Calculated properties

Li2SO4·H2O in P21 | r2SCANh | static dielectric constant ε_0: 5.2; vs experiment: static permittivity 6.5 (298 K, epsilon33 component)
tetragonal MnNi in P4/mmm | rVV10 | a: 2.550 angstrom | unit-cell parameter c: 3.609 angstrom; vs experiment: a = 2.61, c = 3.49 Å (diffraction)
marcasite-type ruthenium diarsenide, at the r2SCAN geometry | CAM-B3LYP | theoretical direct band gap: 3.97 eV
tetragonal Ag2Cs2S4Ti in P4_2/mcm | PBE0 | formation energy from the elements: -1.16 eV/atom
antifluorite sodium monoxide | HSE06 hybrid DFT | mean atomic volume: 13.9 A^3/atom; vs experiment: volume 14.25 Å³/atom (diffraction)
K2ReH9 in P-62m | PBE0 | mean atomic volume: 12.2 A^3/atom; vs experiment: volume 12.23 Å³/atom (diffraction)
hübnerite (manganese tungsten oxide) | r2SCAN meta-GGA | a: 4.780 angstrom | b: 5.754 angstrom | unit-cell parameter c: 4.988 angstrom | lattice angle β: 90.93 degrees; vs experiment: a = 4.83, b = 5.76, c = 4.994 Å (X-ray diffraction, on the paper's own axes)
orthorhombic cadmium monoantimonide in Pbca, lattice parameters and atomic positions from r2SCAN+rVV10 | LC-ωPBE | theoretical direct band gap: 4.70 eV
double perovskite barium nickel tungstate | rev-vdW-DF2 | mean atomic volume: 13.1 A^3/atom; vs experiment: volume 13.12 Å³/atom (diffraction)
CrB-type ScSi in Cmcm | r2SCAN meta-GGA | a: 3.993 angstrom | b: 9.890 angstrom | unit-cell parameter c: 3.662 angstrom; vs experiment: a = 3.988, b = 9.882, c = 3.659 Å (powder, experimental cell quoted from ICSD 42946, on the paper's own axes)
c-boron monoarsenide, at the r2SCAN geometry | r2SCANh | theoretical energy band gap: 1.85 eV; vs experiment: band gap 1.82 eV (zincblende)
cubic cadmium monoxide in Fm-3m | RPBE (remark: the same as without the splitting, since it is a metal in RPBE) | maximum phonon frequency at Γ with the non-analytical term correction: 207 cm⁻¹; vs experiment: zone-centre LO phonon 65.5 meV, or 528 cm⁻¹
cubic dimagnesium silicide | SCAN (remark: without LO-TO splitting) | maximum zone-center phonon frequency (no LO-TO splitting): 289 cm⁻¹; vs experiment: highest zone-centre phonon 267 cm⁻¹ (at 300 K)
KH3Se2O6 in Pbcn, on the r2SCAN+rVV10 structure | G0W0 from r2SCAN | theoretical direct band gap: 7.62 eV; vs experiment: optical gap 4.9 eV (single crystal, 298 K, approximate value, optical absorption edge)
KNbO3 in Pm-3m | revTPSS | elastic constant C33: 405 GPa | elastic constant C44: 94.1 GPa | elastic constant C66: 94.1 GPa; vs experiment: C44 90 GPa (cubic perovskite)
tetragonal cerium(III) vanadate in I4_1/amd | optB88-vdW | bulk modulus: 107 GPa; vs experiment: bulk modulus 112 GPa (powder, high-pressure XRD)